DFT results

crystal & symmetry & case & functional & remark & result & lab value \\
\hline
Cd$_{3}$F$_{2}$Br$_{2}$Cl$_{2}$ & Fmmm, no. 69 & - & PBE+D3 & doubtful & direction-averaged hole mass m$_{h}$ (harmonic mean) 0.754 m_e & - \\
zirconium silicate & I$\bar{4}$m2, no. 119 & - & rigid-ion Morse (force field) & doubtful: it relaxed to a cell whose proportions differ from the given one's by over 8% & volume 11.7 A^3/atom & ZrSiO4 (I41/amd): volume 10.91 Å³/atom (diffraction) \\
α-cadmium diphosphide & - & neutral phosphorus vacancy (site 1 of 2), 24-atom host supercell & PBEsol+D3(BJ) & doubtful: the moment doesn't fit the electron count, so bands are partly filled on this k-mesh & M$_{tot}$ per cell 0.570 μB; largest single-site spin moment (m$_{max}$) 0.158 μB & - \\
diamond cubic Si & Fd-3m & (001) surface, 4.1 Å film, hydrogen-capped & r²SCAN & - & slab thickness between the outermost non-H nuclei 2.668 Å; d$_{min}$ (non-H atoms only) 2.340 Å & - \\
In2Si2O7 & C2/m & (110) surface, 15.7 Å film & PBE & - & mean distance to the closest neighbouring atom 1.735 Å; height difference between the highest and lowest nuclei in the film 14.87 Å; shortest interatomic distance d$_{min}$ 1.624 Å & - \\
ScCuTe2 & P3m1 & (11-20) surface, 6.4 Å film & RPBE & doubtful: it includes the strain energy of another functional's geometry & specific surface energy 0.34 J/m2 & - \\
PtPdGeSi & Pmn21 & (100) surface, 7.2 Å film & PBE & - & vacuum work function 4.65 eV & - \\
In2GaAlO6 & P-6m2 & - & LDA & - & a-axis lattice constant 3.259 Å; c-axis length 11.85 Å & - \\
zincblende gallium antimonide & F$\bar{4}$3m, no. 216 & (110)-oriented surface, film thickness 8.8 Å & r²SCAN & - & electron affinity (EA) 3.99 eV & electron affinity 4.06 eV (single crystal, (110) face, photoelectric threshold minus gap) \\
hexagonal LaCl3 & P63/m & (0001) surface, 10.8 Å film & r²SCAN+D4 & - & IP 7.20 eV & - \\
Co$_{2}$NiSi$_{6}$ & I4/mmm, no. 139 & - & PBEsol & - & a-axis lattice constant 3.766 Å; c-axis length 15.97 Å; volumetric mass density 5.059 g/cm3; mean distance to the closest neighbouring atom 2.293 Å; shortest interatomic distance d$_{min}$ 2.281 Å & - \\
Hg$_{3}$Zn$_{2}$SeTe$_{4}$ & Cm, no. 8 & (010)-oriented surface, film thickness 4.5 Å & LDA & doubtful: it includes the strain energy of another functional's geometry & specific surface energy 0.33 J/m2 & - \\
ZnBi & Pbca, no. 61 & (001)-oriented surface, film thickness 8.3 Å & r²SCAN+D3(BJ) & doubtful: it includes the strain energy of another functional's geometry & specific surface energy 0.37 J/m2 & - \\
ordered Ge$_{1.5}$Si$_{1.5}$N$_{4}$ & R$\bar{3}$m, no. 166 & carbon-on-nitrogen substitution (next to 2 Ge and 2 Si), x_C = 3.12% & PBEsol & - & a-axis lattice constant 5.649 Å; c-axis length 13.88 Å; mean dopant-site bond length (CN = 4) 1.932 Å; per-atom volume change ΔV/V$_{0}$ 0.547 % & - \\
zincblende cadmium sulfide & F$\bar{4}$3m, no. 216 & - & LDA & - & bulk modulus B$_{0}$ 64 GPa & CdS (P63mc): bulk modulus 62 GPa \\
La$_{2}$MnGa$_{6}$ & Fm$\bar{3}$m, no. 225 & (111)-oriented surface, film thickness 5.1 Å & PW91 & doubtful & vacuum work function 3.44 eV & - \\